Simulation summary

According to PBEsol, Ta2ZrV2N5 (tantalum zirconium vanadium nitride) [No. 156] (remark: without LO-TO splitting) has a highest zone-center phonon frequency of 645 cm⁻¹.
At the HSEsol level, TiRuCoGa intermetallic [No. 216] (remark: without LO-TO splitting) shows a highest zone-center phonon frequency of 282 cm⁻¹.
At the r2SCAN level, Na2PdS2 (sodium palladium sulfide) [No. 71] (remark: without LO-TO splitting) shows a highest zone-center phonon frequency of 328 cm⁻¹.
According to r2SCAN, SbP3 [R3] (remark: without LO-TO splitting) has a highest zone-center phonon frequency of 405 cm⁻¹.
According to PBEsol, NiVP2 (nickel vanadium phosphide) [No. 194] (remark: without LO-TO splitting) has a highest zone-center phonon frequency of 395 cm⁻¹.
At the r2SCAN level, ilmenite-type CdSnO3 ((10-10)-plane biaxial strain: -2.4%) (remark: without LO-TO splitting) shows a highest zone-center phonon frequency of 642 cm⁻¹.
According to r2SCAN, NiAuIn2 intermetallic [No. 164] (remark: without LO-TO splitting) has a highest zone-center phonon frequency of 219 cm⁻¹.
According to HSE06, AuFe2Zn intermetallic [No. 123] (remark: without LO-TO splitting) has a highest zone-center phonon frequency of 235 cm⁻¹.
At the HSE06 level, CoFe7 [Fm-3m] (remark: doubtful; without LO-TO splitting) shows a highest zone-center phonon frequency of 313 cm⁻¹.
At the r2SCAN level, RhPt2Sn [P4/mmm] (-1.2% uniaxial strain along [110]) (remark: without LO-TO splitting) shows a highest zone-center phonon frequency of 202 cm⁻¹.
According to r2SCAN, AuSn2Sb (gold tin antimonide) [No. 166] (biaxially strained by +3% in the (0001) plane, cell otherwise fixed) (remark: without LO-TO splitting) has a highest zone-center phonon frequency of 109 cm⁻¹.
According to PBEsol, CaY2TiO6 (calcium yttrium titanium oxide) [No. 146] (remark: without LO-TO splitting) has a highest zone-center phonon frequency of 638 cm⁻¹.
At the SOGGA level, Ba3Mg2As4 (barium magnesium arsenide) [No. 12] (at 1.5 GPa) (remark: without LO-TO splitting) shows a highest zone-center phonon frequency of 279 cm⁻¹.
As measured, unstrained V2O5 (P21/m) has a highest zone-centre phonon of 1017 cm⁻¹ (powder, Raman spectroscopy). According to PET-OMAD-S+D3(BJ) (machine-learned potential), beta-V2O5 ((001)-plane biaxial strain: +1.2%) (remark: without LO-TO splitting) has a highest zone-center phonon frequency of 1074 cm⁻¹.
According to PBEsol, SrTiN2 (strontium titanium nitride) [No. 166] (remark: without LO-TO splitting) has a highest zone-center phonon frequency of 622 cm⁻¹.
At the r2SCAN level, HfGa2Al3 intermetallic [No. 115] (remark: without LO-TO splitting) shows a highest zone-center phonon frequency of 322 cm⁻¹.
At the PBEsol level, Cd2Hg2ZnTe5 [Imm2] (remark: without LO-TO splitting) shows a highest zone-center phonon frequency of 173 cm⁻¹.
According to PET-OMat-S (machine-learned potential), ZnAl4Sb4S [No. 160] (remark: without LO-TO splitting) has a highest zone-center phonon frequency of 420 cm⁻¹.
According to LDA, GaAl3P2Bi2 [R3m] (+1.5% biaxial strain in the (0001) plane) (remark: without LO-TO splitting) has a highest zone-center phonon frequency of 425 cm⁻¹.
According to MACE-MPA-0 (machine-learned potential), Cu3ZnGa2 [P4/mmm] (remark: without LO-TO splitting) has a highest zone-center phonon frequency of 180 cm⁻¹.
At the r2SCAN level, GaAl5SbAs5 [No. 156] ((0001)-plane biaxial strain: -4.5%) (remark: without LO-TO splitting) shows a highest zone-center phonon frequency of 415 cm⁻¹.
According to PBEsol, WGeSi [No. 123] (remark: without LO-TO splitting) has a highest zone-center phonon frequency of 423 cm⁻¹.
According to HSE06+D3(BJ), dehydroxylated pyrophyllite (Al2Si4O11) [P-1] (+0.75% uniaxial strain along [010]) (remark: without LO-TO splitting) has a highest zone-center phonon frequency of 1148 cm⁻¹.
At the r²SCAN+D3(BJ) level, HfTi2Te6 (hafnium titanium telluride) [No. 162] ((0001)-plane biaxial strain: -3%) (remark: without LO-TO splitting) shows a highest zone-center phonon frequency of 259 cm⁻¹.